DFT results

We ran PET-MAD-S 1.6 (machine-learned potential) on trigonal Cu2Al3 (space group P-3m1, no. 164) and found that its volume is 14.6 Å³/atom.
Measurements on ScPd2Sn (Fm-3m) find a volume of 17.19 Å³/atom (diffraction). When full-Heusler ScPd2Sn is calculated with rev-vdW-DF2, the volume is 17.9 Å³/atom.
When half-Heusler TiCoSb (space group F-43m) is calculated with PET-OMAD-S (machine-learned potential), the volume is 16.4 Å³/atom.
We ran PET-OMAD-S (machine-learned potential) on tetragonal titanium aluminide (space group I4_1/amd, no. 141) and found that its volume is 16.0 Å³/atom.
When trigonal ordered Mo0.5W0.5C (space group P-3m1, no. 164) is calculated with DFT-LDA, the volume is 10.2 Å³/atom.
We ran GGA-PBE on tetragonal K2HBr (space group P4/mmm, no. 123) and found that its volume is 33.0 Å³/atom.
Experimentally, unstrained BAs (F-43m) has a volume of 13.63 Å³/atom (diffraction). When cubic boron arsenide (space group F-43m, no. 216) ((001)-plane biaxial strain: -1.5%) is calculated with SCAN, the volume is 13.3 Å³/atom.
Experiment gives SrSe (Fm-3m) a volume of 30.23 Å³/atom (diffraction). When rock-salt strontium selenide is calculated with WC, the volume is 29.7 Å³/atom.
When L12 Ni3Ge (space group Pm-3m) is calculated with GGA-PBEsol, the volume is 10.9 Å³/atom.
As measured, unstrained PdTe (P63/mmc) has a volume of 21.17 Å³/atom (diffraction). When kotulskite (PdTe) (space group P63/mmc) (+0.75% biaxial strain in the (0001) plane) is calculated with PET-MAD-S 1.6 (machine-learned potential), the volume is 22.0 Å³/atom.
Experiment gives unstrained ZnO (P63mc) a volume of 11.90 Å³/atom (298 K, diffraction). We ran Tersoff (force field) on wurtzite ZnO (space group P63mc) (+0.5% biaxial strain in the (0001) plane) and found that its volume is 11.9 Å³/atom.
As measured, unstrained PtS (P42/mmc) has a volume of 18.36 Å³/atom (diffraction). We ran GGA-PBE on tetragonal platinum(II) sulfide ((001)-plane biaxial strain: -4.5%) and found that its volume is 18.1 Å³/atom.